At the PBE level, VNiGe [Pnma] shows a length of lattice vector a of 6.090 Å, a length of lattice vector b of 3.633 Å and a cell parameter along the c axis of 7.108 Å. According to PBEsol, AsFe2LaN [Cmcm] (+1% biaxial strain in the (100) plane) has a length of lattice vector a of 3.795 Å, a length of lattice vector b of 10.80 Å, a cell parameter along the c axis of 6.895 Å, a theoretical density of 7.977 g cm⁻³, a mean nearest-neighbor separation of 2.070 Å and a d_min(As–first shell) of 2.431 Å. When AsFe2LaN (Cmcm) is measured, a = 3.799, b = 11.115, c = 7.187 Å (300 K, powder X-ray diffraction, on the paper's own axes). At the PBEsol level, 4H-Ag shows a length of lattice vector a of 2.872 Å, a cell parameter along the c axis of 9.333 Å, a theoretical density of 10.75 g cm⁻³ and a mean nearest-neighbor separation of 2.862 Å. Experiment gives Ag (P63/mmc) a = 2.886, c = 10 Å (diffraction). Experiment gives Ag (Fm-3m) a density of 10.4 g/cm³ (isotropic). According to PBE, ordered Sn0.0625Ge0.0625Si0.875 [P-42m] (+1.6% biaxial strain in the (001) plane) has a length of lattice vector a of 5.643 Å, a cell parameter along the c axis of 10.97 Å, a theoretical density of 2.778 g cm⁻³, a mean nearest-neighbor separation of 2.407 Å, a d_min(Si–first shell) of 2.385 Å and a d_max from Si to its first coordination shell of 2.564 Å. According to PBEsol, SrMoO2S [P4/mmm] has a length of lattice vector a of 3.970 Å, a cell parameter along the c axis of 4.848 Å, a theoretical density of 5.380 g cm⁻³ and a mean nearest-neighbor separation of 2.237 Å. According to PBEsol, ordered In0.75Al0.25N [R3m] has a length of lattice vector a of 3.415 Å, a cell parameter along the c axis of 33.77 Å, a theoretical density of 6.244 g cm⁻³, a mean nearest-neighbor separation of 2.051 Å, a d_min(N–first shell) of 1.866 Å and a d_max from N to its first coordination shell of 2.185 Å. According to rev-vdW-DF2, ordered WSe0.75Te1.25 [P3m1] (-0.8% biaxial strain in the (0001) plane) has a length of lattice vector a of 3.419 Å, a cell parameter along the c axis of 27.53 Å, a theoretical density of 9.597 g cm⁻³, a mean nearest-neighbor separation of 2.642 Å, a d_min(W–first shell) of 2.561 Å and a d_max from W to its first coordination shell of 2.728 Å. According to LDA, Ni4SiGe3 [P21/m] (+1.6% biaxial strain in the (010) plane) has a length of lattice vector a of 5.330 Å, a length of lattice vector b of 3.289 Å, a cell parameter along the c axis of 11.48 Å, a theoretical density of 7.935 g cm⁻³, a mean nearest-neighbor separation of 2.296 Å and a d_min(Ni–first shell) of 2.263 Å. According to PBEsol, HfTiN2 [P4/mmm] has a length of lattice vector a of 3.098 Å, a cell parameter along the c axis of 4.366 Å, a theoretical density of 10.08 g cm⁻³ and a mean nearest-neighbor separation of 2.183 Å. At the rev-vdW-DF2 level, W2MoNbTe8 [P3m1] (at 4 GPa) shows a length of lattice vector a of 3.505 Å, a cell parameter along the c axis of 26.80 Å, a theoretical density of 9.187 g cm⁻³, a mean nearest-neighbor separation of 2.730 Å and a mean distance between the tellurium site and the 3 closest atoms of 2.730 Å. According to rev-vdW-DF2, GaGe2SbTe5 [P3m1] (-0.75% biaxial strain in the (0001) plane) has a length of lattice vector a of 4.161 Å, a cell parameter along the c axis of 16.91 Å, a theoretical density of 6.385 g cm⁻³, a mean nearest-neighbor separation of 2.919 Å, a d_min(Sb–first shell) of 2.996 Å and a d_max from Sb to its first coordination shell of 3.177 Å. At the PBEsol level, CoPdSi2 [P21] (+1.2% uniaxial strain along [100]) shows a length of lattice vector a of 4.656 Å, a length of lattice vector b of 4.602 Å, a cell parameter along the c axis of 4.590 Å, a theoretical density of 7.485 g cm⁻³, a mean nearest-neighbor separation of 2.383 Å and a d_min(Co–first shell) of 2.350 Å. At the PBE level, Bi4Ca2FeMo [P-4m2] shows a length of lattice vector a of 4.424 Å, a cell parameter along the c axis of 10.87 Å, a theoretical density of 8.338 g cm⁻³, a mean nearest-neighbor separation of 3.013 Å, a d_min(Mo–first shell) of 2.812 Å and a d_max from Mo to its first coordination shell of 3.128 Å. According to r²SCAN, Pd4Au3Ag2In3 [P-3m1] (at 12 GPa) has a length of lattice vector a of 4.491 Å, a cell parameter along the c axis of 11.05 Å, a theoretical density of 13.57 g cm⁻³, a mean nearest-neighbor separation of 2.717 Å, a d_min(Au–first shell) of 2.719 Å and a d_max from Au to its first coordination shell of 3.188 Å. At the LDA level, Ga2InAl2N5 [R3m] (-1% biaxial strain in the (0001) plane) shows a length of lattice vector a of 2.945 Å, a cell parameter along the c axis of 36.82 Å, a theoretical density of 6.814 g cm⁻³, a mean nearest-neighbor separation of 2.069 Å, a d_min(In–first shell) of 2.235 Å and a d_max from In to its first coordination shell of 2.242 Å. At the rev-vdW-DF2 level, GeSSeSn [P21/m] (-1% biaxial strain in the (001) plane) shows a length of lattice vector a of 4.251 Å, a length of lattice vector b of 3.942 Å, a cell parameter along the c axis of 11.33 Å, a theoretical density of 5.290 g cm⁻³, a mean nearest-neighbor separation of 2.558 Å and a d_min(Ge–first shell) of 2.454 Å. According to PBE, B2 RuTi (at 3 GPa) has a length of lattice vector a of 3.066 Å, a theoretical density of 8.578 g cm⁻³, a mean nearest-neighbor separation of 2.656 Å, a d_min(Ru–first shell) of 2.656 Å, a d_max from Ru to its first coordination shell of 2.656 Å and a volumetric strain of -1.378 %. Experiment gives RuTi (Pm-3m) at ambient pressure a = 3.067 Å (diffraction). According to PBEsol, Li4Au2AgAl [R-3m] has a length of lattice vector a of 4.324 Å, a cell parameter along the c axis of 21.21 Å, a theoretical density of 8.072 g cm⁻³ and a mean nearest-neighbor separation of 2.602 Å. According to PBE, CoNi2Cu2 [R3m] (+0.5% biaxial strain in the (0001) plane) has a length of lattice vector a of 2.520 Å, a cell parameter along the c axis of 30.98 Å, a theoretical density of 8.869 g cm⁻³, a mean nearest-neighbor separation of 2.491 Å, a d_min(Ni–first shell) of 2.456 Å and a d_max from Ni to its first coordination shell of 2.533 Å. According to PBEsol, CuGaCd [Pmmm] (-2.25% biaxial strain in the (001) plane) has a length of lattice vector a of 2.711 Å, a length of lattice vector b of 4.028 Å, a cell parameter along the c axis of 4.670 Å, a theoretical density of 7.998 g cm⁻³, a mean nearest-neighbor separation of 2.519 Å and a d_min(Cu–first shell) of 2.428 Å. At the r²SCAN level, In2Mg2O5 [P63/mmc] (+1% biaxial strain in the (11-20) plane) shows a length of lattice vector a of 3.465 Å, a cell parameter along the c axis of 22.88 Å, a theoretical density of 5.053 g cm⁻³, a mean nearest-neighbor separation of 2.023 Å, a d_min(In–first shell) of 1.989 Å and a d_max from In to its first coordination shell of 2.272 Å. According to r²SCAN, Zr3HfO8 [Pmmm] has a length of lattice vector a of 3.590 Å, a length of lattice vector b of 5.077 Å, a cell parameter along the c axis of 7.180 Å, a theoretical density of 7.361 g cm⁻³ and a mean nearest-neighbor separation of 2.191 Å. According to r²SCAN, GaIn3SeTe3 [Immm] (+2.4% uniaxial strain along [100]) has a length of lattice vector a of 6.217 Å, a length of lattice vector b of 6.095 Å, a cell parameter along the c axis of 11.95 Å, a theoretical density of 6.424 g cm⁻³, a mean nearest-neighbor separation of 2.934 Å and a d_min(Te–first shell) of 2.949 Å. According to rev-vdW-DF2, graphite (C) [P63/mmc] has a length of lattice vector a of 2.468 Å, a cell parameter along the c axis of 6.624 Å, a theoretical density of 2.283 g cm⁻³, a mean nearest-neighbor separation of 1.425 Å, a d_min(C–first shell) of 1.425 Å and a d_max from C to its first coordination shell of 1.425 Å. Experiment gives it a = 2.47, c = 6.724 Å (2H graphite, X-ray powder diffraction) and a density of 2.26 g/cm³ (hex). According to PBE+D3(BJ), SnSSe [C2/m] (+1% uniaxial strain along [010]) has a length of lattice vector a of 13.44 Å, a length of lattice vector b of 3.795 Å, a cell parameter along the c axis of 6.476 Å, a theoretical density of 5.232 g cm⁻³, a mean nearest-neighbor separation of 2.634 Å and a d_min(S–first shell) of 2.592 Å. At the PBEsol level, Cu2BiS3 [P21/c] (-0.75% uniaxial strain along [100]) shows a length of lattice vector a of 6.762 Å, a length of lattice vector b of 6.601 Å, a cell parameter along the c axis of 12.84 Å, a theoretical density of 5.721 g cm⁻³, a mean nearest-neighbor separation of 2.263 Å and a d_min(S–first shell) of 2.124 Å. According to PBEsol, CaCdSb2Zn [P3m1] has a length of lattice vector a of 4.522 Å, a cell parameter along the c axis of 7.436 Å, a theoretical density of 5.818 g cm⁻³, a mean nearest-neighbor separation of 2.850 Å, a d_min(Ca–first shell) of 3.172 Å and a d_max from Ca to its first coordination shell of 3.195 Å. According to PBE, Lu5Nd3VCd3 [P63mc] has a length of lattice vector a of 10.59 Å and a cell parameter along the c axis of 6.811 Å. According to r²SCAN, AsGa3N2 [P3m1] has a length of lattice vector a of 3.439 Å, a cell parameter along the c axis of 8.652 Å, a theoretical density of 5.849 g cm⁻³, a mean nearest-neighbor separation of 2.030 Å, a d_min(N–first shell) of 1.945 Å and a d_max from N to its first coordination shell of 2.064 Å. At the PBE+U level, NaCoNbO4 [P4322] shows a length of lattice vector a of 6.378 Å and a cell parameter along the c axis of 8.639 Å. At the r²SCAN level, GeSb7Zr4 [Pm] shows a length of lattice vector a of 7.333 Å, a length of lattice vector b of 3.986 Å, a cell parameter along the c axis of 9.662 Å, a theoretical density of 7.585 g cm⁻³, a mean nearest-neighbor separation of 2.944 Å and a cell angle beta (conventional cell) of 90.43 °. According to PBE, Al2CaO6Sr [P4/mmm] has a length of lattice vector a of 5.370 Å, a cell parameter along the c axis of 3.790 Å, a theoretical density of 4.219 g cm⁻³, a mean nearest-neighbor separation of 2.052 Å, a d_min(O–first shell) of 1.895 Å and a d_max from O to its first coordination shell of 1.899 Å.